PBE gives In7As2Sb5 (R3m, No. 160) a unit cell dimension a of 4.606 Å, a unit cell dimension c of 78.93 Å, a ρ of 5.367 g/cc and an average distance from each atom to its closest neighbor of 2.787 Å.
In experiments on NbB2 (P6/mmm), the formation enthalpy is -180 kJ/mol (give or take 0.016, one of five measurements, from −0.60 to −0.85 eV, at 298 K). r2SCAN predicts that AlB2-type niobium diboride (P6/mmm, No. 191) has a heat of formation of -0.71 eV per atom.
PBEsol predicts that Pt3NiGe2Si2 (Pm) (+1% biaxial strain in the (100) plane) has a unit cell dimension a of 5.422 Å, a b-axis length of 3.631 Å, a unit cell dimension c of 6.097 Å, a ρ of 11.70 g/cc, an average distance from each atom to its closest neighbor of 2.407 Å and a shortest bond length from Si to its first coordination sphere of 2.353 Å.
PBEsol predicts that Ge3SiO8 (R-3, No. 148) (biaxial ε_∥ = -1.2%, (0001) plane) has an average volume per atom of 8.3 Å³ per atom.
MACE-MPA-0 (machine-learned potential) predicts that Pb2CGe (P3m1, No. 156) has an elastic stiffness constant C44 of 17.01 GPa.
LDA gives ScGaN2 (C2/m, No. 12) a calculated bandgap energy of 1.05 eV.
PBE predicts that a two-dimensional crystal of vanadium(III) chloride has an average distance from each atom to its closest neighbor of 2.383 Å, an out-of-plane distance between the outermost atoms of 2.721 Å, a unit cell dimension a of 6.218 Å and a mean bond length between the V site and its 6 nearest neighbours of 2.383 Å.
LDA gives InSbSeTe2 (R3m, No. 160) ([1-100] axis strained uniaxially by -1.5%) an energy difference ΔE with respect to the unstrained lattice of 1.207 meV/atom and an applied uniaxial stress (σ > 0 for tension) of -0.910 GPa.
rev-vdW-DF2 gives CdSnO2 (P4/nmm, No. 129) an average volume per atom of 16.4 Å³ per atom.
PBEsol predicts that Co6PbSb (P4/mmm, No. 123) (remark: doubtful: it includes the strain energy of another functional's geometry) has a heat of formation of 0.27 eV per atom.
PBE predicts that a two-dimensional crystal of tungsten disulfide (biaxial in-plane strain ε = +0.5%) has an average distance from each atom to its closest neighbor of 2.423 Å, an out-of-plane distance between the outermost atoms of 3.132 Å, a shortest bond length from S to its first coordination sphere of 2.423 Å and a maximum distance from S to its first-shell neighbors of 2.423 Å.
PET-OMat-S (machine-learned potential) gives Sn2SeTe (R-3m, No. 166) (6 GPa) (remark: without LO-TO splitting) a highest phonon wavenumber at q = 0 (without LO–TO splitting) of 142 cm⁻¹.
PBE gives Pd3Rh3SbBi5 (Cm, No. 8) (+2.4% strain along [010], no Poisson relaxation) a near-Fermi-level density of states (DOS, window half-width ≈ 0.4 eV) of 0.602 states/eV per atom, an energy difference ΔE with respect to the unstrained lattice of 5.004 meV/atom and an applied uniaxial stress (σ > 0 for tension) of 3.087 GPa.
MACE-MPA-0 (machine-learned potential) gives NaLaHf2Te6 (Amm2, No. 38) a heat of formation of -0.82 eV per atom.
PBE+D3(BJ) predicts that Ti2Pt3Se10 (P-3m1, No. 164) (biaxial ε_∥ = -0.5%, (11-20) plane) has a unit cell dimension a of 3.663 Å, a unit cell dimension c of 26.25 Å, a ρ of 7.976 g/cc, an average distance from each atom to its closest neighbor of 2.530 Å, a shortest bond length from Ti to its first coordination sphere of 2.571 Å and a maximum distance from Ti to its first-shell neighbors of 2.593 Å.
r2SCAN predicts that BaSr2Nb3O9 (P4/mmm) (+2.4% biaxial strain in the (110) plane, other dimensions held) has a calculated bandgap energy of 0.00 eV.
PBE predicts that Na2AgCuO4 (Amm2, No. 38) has a maximum distance from Na to its first-shell neighbors of 2.610 Å.
MACE-MPA-0 (machine-learned potential) predicts that Li2AgSn (F-43m) has a lowest optical-branch frequency at the BZ center (negative for an imaginary mode) of 117.5 cm⁻¹.
BLYP gives a two-dimensional crystal of tantalum ditelluride a near-Fermi-level density of states (DOS, window half-width ≈ 0.2 eV) of 0.773 states/eV per atom.
non-SCC DFTB (tight binding) gives high quartz (silica) ([11-20] axis strained uniaxially by +2%) an energy difference ΔE with respect to the unstrained lattice of 2.010 meV/atom and an applied uniaxial stress (σ > 0 for tension) of 2.517 GPa.
WC gives In2TeS (R-3m, No. 166) (0.5 GPa) a near-Fermi-level density of states (DOS, window half-width ≈ 0.2 eV) of 0.466 states/eV per atom and an average band velocity magnitude at E_F of 7.566 10⁵ m/s.
SCAN gives NbTiO4 (P21/c) (remark: doubtful: it includes the strain energy of another functional's geometry) an E − E(P4/mmm) of -184.4 meV/atom.
In experiments on unstrained TaN (P6/mmm), the volume is 11.28 Å³/atom (diffraction). PBE predicts that tantalum nitride (I41md, No. 109) (biaxial ε_∥ = -1.5%, (110) plane) has an average volume per atom of 10.7 Å³ per atom.
PBEsol gives a two-dimensional crystal of germanium monoxide a VBM depth below vacuum of 5.61 eV.